First-principles data

At the PBEsol level, GaCaN (P4/nmm) shows a density of states within about 0.2 eV of the Fermi level of 0.146 states/eV per atom.
According to PBE, NbRu (P4/mmm) (+2.4% uniaxial strain along [110]) has a density of states within about 0.2 eV of the Fermi level of 1.209 states/eV per atom, a mean Fermi velocity of 4.395 10⁵ m/s and a uniaxial stress, positive in tension of 3.571 GPa.
At the PBEsol level, RuReV2 (Fm-3m) (with the lattice vectors of Ta2ReRu) shows a density of states within about 0.2 eV of the Fermi level of 1.192 states/eV per atom, a mean Fermi velocity of 2.418 10⁵ m/s and a largest spin moment on one atom of 0.000 μB.
According to PBEsol, NbWSe4 (P-6m2) has a density of states within about 0.2 eV of the Fermi level of 0.467 states/eV per atom.
At the PBEsol level, FeMn5Ge2 (Amm2) shows a density of states within about 0.2 eV of the Fermi level of 0.822 states/eV per atom, a spin polarisation near the Fermi level of 23.02 % and a largest spin moment on one atom of 1.610 μB.
According to LDA, Co2RhRu (P3m1) ((0001) in-plane biaxial strain of -1.5%) has a density of states within about 0.2 eV of the Fermi level of 1.077 states/eV per atom, a mean Fermi velocity of 3.679 10⁵ m/s, a spin polarisation near the Fermi level of 2.93 %, a largest spin moment on one atom of 1.458 μB, an energy relative to the unstrained cell of 11.01 meV/atom and a mean in-plane stress, positive in tension of -10.50 GPa.
According to r²SCAN, L12-ordered PtFe3 has a density of states within about 0.2 eV of the Fermi level of 0.959 states/eV per atom, a mean Fermi velocity of 3.222 10⁵ m/s, a spin polarisation near the Fermi level of -73.83 % and a largest spin moment on one atom of 2.986 μB. In the lab, it shows an ordered moment of 2.7 μB (for Fe).
According to LDA, Ba2PSbTe6 (Fm-3m) has a density of states within about 0.2 eV of the Fermi level of 0.680 states/eV per atom.
According to r²SCAN, Sn4GeSi3 (Pm) (uniaxial [010] strain of -3%, laterally clamped) has a density of states within about 0.2 eV of the Fermi level of 0.071 states/eV per atom.
According to r²SCAN, Ta2ZrSi6 (C222) ((010) in-plane biaxial strain of -2.4%) has a density of states within about 0.2 eV of the Fermi level of 0.197 states/eV per atom, an energy relative to the unstrained cell of 26.41 meV/atom and a mean in-plane stress, positive in tension of -12.16 GPa.
According to rev-vdW-DF2, BiMn2Br (R3m) has a density of states within about 0.2 eV of the Fermi level of 0.785 states/eV per atom, a mean Fermi velocity of 2.445 10⁵ m/s, a spin polarisation near the Fermi level of -21.21 % and a largest spin moment on one atom of 2.969 μB.
At the PBE level, W2N (P-31m) shows a density of states within about 0.2 eV of the Fermi level of 0.535 states/eV per atom.